Computed values

Formula  Space group  Case  expt.  Theory  Remark  Result
K3CuCr2O8  P-3m1  -  -  HSE06 hybrid DFT  -  calculated minimum direct band gap 2.257 eV
Ni₃Zr  Pm3̄m  -  -  DFT-LDA  without LO-TO splitting  highest optical phonon frequency at Γ 261 1/cm
HfZrTi2N4  R3m  -  -  DFT (PBE)  -  cell volume per atom 10.8 A^3/atom
Hf₂KO₆Y  Amm2  -  -  mBJ  -  calculated band gap 5.52 eV
LiSrP  P-62m  on the lattice of LiBaP  -  DFT (PBEsol)  -  static dielectric constant ε_0 24.1
PSe₃Sn  P2₁/c  -  volume = 25.23 Å³/atom (diffraction)  DFT-LDA  -  cell volume per atom 23.7 A^3/atom
hcp Ru  P6₃/mmc  (101̄0) in-plane biaxial strain of +1.5%  -  GFN1-xTB (tight binding)  -  strain energy 9.622 meV atom⁻¹; mean biaxial stress (tension positive) 6.698 GPa
SnSi2Ge3  Imm2  -2.4% biaxial strain in the (001) plane  -  SevenNet-0 (machine-learned potential)  -  cell volume per atom 23.6 A^3/atom